Crystal & Space group & Case & Method & Remark & Result & experiment \\
\hline
wurtzite AlSb & P63mc & (11-20) surface, 10.9 Å film & PBEsol & - & EA 3.94 eV & AlSb (zincblende, F-43m): electron affinity = 3.6 eV (300 K) \\
hexagonal close-packed La & - & - & revPBE+D3(BJ) & - & DOS near E$_F$ (about ±0.2 eV) 1.648 states/eV per atom; avg. Fermi velocity v$_F$ 3.978 10⁵ m/s & - \\
Pt2GeCO2 & Pc & - & HSE06@PBE & - & calculated band-gap energy 1.30 eV & - \\
AgCu & R$\bar{3}$m & (11$\bar{2}$0) surface plane, 8.3 Å slab & WC & - & DOS near E$_F$ (about ±0.2 eV) 0.322 states/eV per atom & - \\
TiO2 & - & (100) film, about 9 Å thick, with S for the outermost O & r2SCAN & - & EA 6.21 eV & - \\
wolframite InTaO4 & P2/c & (001) surface, 10.3 Å film & r2SCAN & - & surface energy σ 1.53 J/m² & - \\
Cs2TiPCl & P-6m2 & - & PBEsol & - & DOS near E$_F$ (about ±0.2 eV) 0.550 states/eV per atom; spin polarization P close to the Fermi level 82.51 %; largest local spin magnetic moment μ$_{spin}$ 1.238 μ_B & - \\
MnSe & - & film, in (001) orientation,, roughly 8 angstroms thick & PW91 & not the ground state & net spin moment 2.32 Bohr magnetons per atom & - \\
La$_2$BiO$_2$ & I4/mmm & - & PBE & doubtful & DOS near E$_F$ (about ±0.2 eV) 0.156 states/eV per atom & - \\
Rb$_4$PCl & Pmn2$_1$ & - & PBEsol & - & ΔE$_f$ -0.76 eV atom⁻¹ & - \\
HfZrO$_4$ & Cmmm & (010) surface plane, 13.8 Å slab & revPBE & doubtful: it includes the strain energy of another functional's geometry & surface energy σ 0.70 J/m² & - \\
wurtzite GaP & - & (10$\bar{1}$0) surface plane, 10.1 Å slab & HSE06@PBE & - & calculated band-gap energy 2.17 eV & GaP (P63mc): band gap = 2.19 eV (nanostructure, film, 10 K, photoluminescence excitation) \\
Ni$_2$InBi & Pmn2$_1$ & (100) surface plane, 6.1 Å slab & PBE & - & calculated band-gap energy 0.00 eV & - \\
Hf$_4$CN & Cmmm & - & PET-OMat-S (machine-learned potential) & without LO-TO splitting & top zone-centre optical mode 577 cm^-1 & - \\
Cd$_3$F$_2$Cl$_4$ & I4/mmm & - & PBEsol & - & mass density 3.557 g/cm3; mean distance to the closest neighbouring atom 2.330 angstrom; unit-cell parameter a 7.557 angstrom; cell length c 8.453 angstrom; average bond length from Cl to its 3 closest atoms 2.619 angstrom & - \\
hafnon (HfSiO$_4$) & - & (110) surface plane, 4.6 Å slab & HSE06@PBE & - & EA 3.33 eV & - \\
CoFe & R$\bar{3}$m & - & LDA & - & net spin moment 2.31 Bohr magnetons per atom & CoFe (CsCl type (B2), Pm-3m): saturation moment per atom = 2.35 μB (atomically ordered) \\
zinc-blende InAs & F-43m & - & LAK & - & V/N 30.1 Å³ per atom & volume = 27.79 Å³/atom (diffraction) \\
YAl3N4 & C2/m & (100) surface, 4.9 Å film & PBE & - & EA 3.41 eV & - \\
IrCu$_2$Al$_3$ & C2/m & Cd replacing Al (CdAl) (14-fold site), 1 in every 12 substituted & r2SCAN & - & DOS near E$_F$ (about ±0.4 eV) 0.224 states/eV per atom & - \\
wurtzite MgTe & P63mc & (10-10) surface, 12.0 Å film & r2SCAN & - & ionization potential 6.10 eV & - \\
rock salt SnSe & - & Al replacing Sn (AlSn), 1 in every 16 substituted & PBEsol & - & substitution energy 0.31 eV & - \\
AgSO$_3$F & C2/m & 2D sheet, N = 2 layers & PBE+D3(BJ) & - & EA 4.59 eV & - \\
AgCu$_2$Sn & Cmcm & (001) surface plane, 8.8 Å slab & BLYP & - & DOS near E$_F$ (about ±0.2 eV) 0.284 states/eV per atom & - \\
ZnTe & - & - & bond-order (force field) & - & V/N 27.4 Å³ per atom & volume = 28.08 Å³/atom (diffraction) \\
RuNiGe$_2$ & P2$_1$ & (001) surface plane, 4.7 Å slab & PBEsol & - & work function 4.79 eV & - \\
In$_6$P$_5$As & C222 & Ge replacing P (GeP) (site 1 of 3), 20% Ge doping & PBEsol & - & unit-cell parameter a 5.871 angstrom; unit cell dimension b 18.07 angstrom; cell length c 5.927 angstrom; average distance from the dopant site to its 4 nearest neighbors 2.597 angstrom; relative variation of the volume per atom 1.946 % & - \\
In$_2$GaP$_2$As & Imm2 & (010) surface plane, 6.2 Å slab & PBE+D3(BJ) & doubtful: it includes the strain energy of another functional's geometry & surface energy σ 0.83 J/m² & - \\
BaHfO$_2$ & R3m & (11$\bar{2}$0) surface plane, 3.7 Å slab & PBEsol & - & mean distance to the closest neighbouring atom 2.192 angstrom; distance between the top and bottom atomic planes of the slab 2.413 angstrom; min. internuclear distance 2.048 angstrom & - \\
trigonal Cd2AsBr & P3m1, trigonal & (11-20) surface, 6.7 Å thick layer & PBE & - & calculated band-gap energy 1.11 eV & - \\
double perovskite Sr$_2$ZnWO$_6$ & P2$_1$/c & (010) surface plane, 8.4 Å slab & PBEsol & - & EA 3.54 eV & - \\
PdNi$_5$ & - & film, in (100) orientation,, ~8 Å thick ({110} of the parent cubic lattice), outermost Ni replaced by Co & PBEsol & - & work function 4.45 eV & - \\